First-principles data

VSn3S8 (P-3m1) by PBE+D3(BJ) -> a-axis lattice constant 7.242 Å, lattice constant c 5.515 Å, calculated density 4.399 g/cm3, mean spacing of neighbouring layers 5.515 Å
CsCl-type AlIr by DFT (LDA) -> a-axis lattice constant 2.978 Å [experimental value: a = 2.983 Å (powder)]
PdSe$_{6}$Ta$_{2}$ (#12) by rev-vdW-DF2 -> a-axis lattice constant 12.58 Å, b-axis length 3.379 Å, lattice constant c 10.50 Å, calculated density 7.837 g/cm3, average nearest-neighbor distance ⟨d$_{NN}$⟩ 2.543 Å, lattice parameter β (conventional cell) 116.6 ° [experimental value: a = 12.418, b = 3.369, c = 10.395 Å (layered monoclinic, single crystal, 100 K, synchrotron single-crystal XRD, on the paper's own axes)]
cubic perovskite cesium cadmium fluoride, Ag_{Cd} defect, site fraction 1/7 by DFT-PBEsol -> a-axis lattice constant 4.458 Å, average distance from the dopant site to its 6 nearest neighbors 2.240 Å, relative change in mean atomic volume -0.302 %
CoFe$_{3}$ (#51), Ni$_{\mathrm{Co}}$ defect, 25% Ni by DFT-PBEsol -> a-axis lattice constant 3.960 Å, b-axis length 2.799 Å, lattice constant c 7.939 Å, average distance from the dopant site to its 8 nearest neighbors 2.434 Å, relative change in mean atomic volume 0.238 %
beta-OPb by PBE+D3(BJ) -> a-axis lattice constant 5.882 Å, b-axis length 5.544 Å, lattice constant c 4.791 Å, calculated density 9.491 g/cm3, average nearest-neighbor distance ⟨d$_{NN}$⟩ 2.259 Å, mean spacing of neighbouring layers 5.882 Å [experimental value: a = 5.489, b = 5.891, c = 4.775 Å (diffraction, on the paper's own axes), density = 9640 kg/m³ (yellow, 298 K)]
BiSbSeTe2, Ti substituting for Bi in a sheet, 1 in 4 by DFT-PBE -> a-axis lattice constant 4.279 Å, b-axis length 7.408 Å, out-of-plane distance between the outermost atoms 7.157 Å, average distance from the dopant site to its 6 nearest neighbors 2.770 Å, change in the in-plane area per atom -0.382 %
Ge2SeTe (Cm), Sb substituting for Te, 11.1% Sb by DFT-PBEsol (remark: doubtful: the k-mesh, or the interpolation on it, may be too coarse) -> a-axis lattice constant 7.170 Å, b-axis length 4.014 Å, lattice constant c 6.968 Å, relative change in mean atomic volume -0.682 %
Bi$_{2}$Ge$_{2}$Te$_{5}$ (#8) by DFT-PBEsol -> a-axis lattice constant 13.55 Å, b-axis length 6.097 Å, lattice constant c 9.565 Å, calculated density 7.077 g/cm3, average nearest-neighbor distance ⟨d$_{NN}$⟩ 2.873 Å, lattice parameter β (conventional cell) 134.5 ° [experimental value: Bi2Ge2Te5 (trigonal, P-3m1): density = 7.28 g/cm³ (87 K, calculated from lattice parameters)]
Zr2TiNiSi4 (Pm), Ga substituting for Si (10-fold site), 12.5% Ga by DFT-PBEsol -> a-axis lattice constant 5.093 Å, b-axis length 3.722 Å, lattice constant c 6.765 Å, average distance from the dopant site to its 10 nearest neighbors 2.647 Å, relative change in mean atomic volume 1.054 %
ordered Al$_{0.2}$Sc$_{0.8}$N (#87), C$_{\mathrm{N}}$ defect (next to 2 Al and 4 Sc), 1 in 15 by DFT-PBEsol -> a-axis lattice constant 6.960 Å, lattice constant c 4.431 Å, average distance from the dopant site to its 6 nearest neighbors 2.197 Å, relative change in mean atomic volume 0.812 %
CCr$_{2}$Ga MAX phase by DFT-PBEsol -> a-axis lattice constant 2.831 Å, lattice constant c 12.38 Å, calculated density 7.179 g/cm3, average nearest-neighbor distance ⟨d$_{NN}$⟩ 2.112 Å, minimum interatomic distance 1.944 Å [experimental value: a = 2.88, c = 12.61 Å, density = 6.81 g/cm³ (theoretical density from lattice parameters)]